Calculated properties

Task: estimate the DFT-LDA result for orthorhombic Bi4O4TeS (Cmmm).
Answer: theoretical VBM–CBM gap 0.22 eV

Q: What does DFT (PBEsol) give for monoclinic LuSbO4 (C2/m)?
A: The E_form is -2.31 eV/atom.

Q: What does DFT (r2SCAN) give for MnGaSi (I4/mmm) (remark: doubtful)?
A: The lowest optical-branch frequency at the BZ center (negative for an imaginary mode) is 91.86 1/cm.

Task: estimate the GFN1-xTB (tight binding) result for tetragonal B2NP (I-42d) (biaxially strained by -1.2% in the (001) plane).
Answer: theoretical lowest direct band-gap energy E_dir 3.126 eV

Task: estimate the DFT (PBEsol) result for orthorhombic CrGe2 (Fmmm) (remark: doubtful: it relaxed to a cell whose proportions differ from the given one's by over 8%).
Answer: DOS near EF (about ±0.4 eV) 0.351 states/eV per atom and maximum zone-centre vibrational frequency of the computational cell 293.9 1/cm

Q: What does DFT (r2SCAN) give for orthorhombic ordered Cd0.25Zn0.75S (Amm2) ((001)-plane biaxial strain: +1.6%, cell clamped out of plane)?
A: The εs is 9.3.

Task: estimate the DFT (r2SCAN) result for tetragonal ZnTe (P4_2/mnm).
Answer: εs 9.9
As measured, ZnTe (cubic, F-43m) has a static permittivity of 9.7 (298 K).

Q: What does AM05 give for TaWS3Te (P3m1)?
A: The DOS near EF (about ±0.2 eV) is 0.437 states/eV per atom.

Task: estimate the DFT (PBEsol) result for AlN (uniaxial [0001] strain of +2%).
Answer: volume per atom 10.6 A^3/atom
Measurements on unstrained AlN (P63mc) find a volume of 10.43 Å³/atom (diffraction).

Task: estimate the TASK result for cubic In4SbN3 (P-43m).
Answer: DOS near EF (about ±0.4 eV) 0.293 states/eV per atom

Q: What does MS0 give for tetragonal Pt3Ni2Cd (P4/mmm) (remark: doubtful)?
A: The E_form is -0.20 eV/atom.

Task: estimate the DFT (r2SCAN) result for orthorhombic ordered Ga0.25Al0.75As0.75Sb0.25 (Amm2).
Answer: E_form -0.46 eV/atom

Task: estimate the hybrid DFT (HSE06) result for B3 MgSe.
Answer: theoretical VBM–CBM gap 3.62 eV
As measured, it has a band gap of 4.0 eV (zincblende).

Task: estimate the DFT (PBEsol) result for tetragonal Rb2CdGeSe4 (I-42m).
Answer: C13 8.89 GPa, C33 69.62 GPa, C44 7.62 GPa, νH 0.288, polycrystalline P-wave velocity 2.752 km/s and transverse acoustic velocity vT in polycrystalline form 1.502 km/s

Q: What does DFT (r2SCAN) give for rhombohedral ordered HgS0.5Te0.5 (R3m)?
A: The ρ is 7.594 g/cm3, the average nearest-neighbor distance ⟨dNN⟩ is 2.634 Å, the unit cell dimension a is 4.421 Å, the unit-cell parameter c is 21.73 Å and the average of the 4 shortest interatomic distances from the Hg site is 2.716 Å.

Q: What does BEEF-vdW give for D022 VPt3 (I4/mmm) (+3% biaxial strain in the (100) plane)?
A: The net spin moment is 0.20 μ_B/atom.
As measured, unstrained VPt3 (I4/mmm) has a saturation moment per atom of 0.025 μB (4.2 K, high-field magnetization to 150 kOe).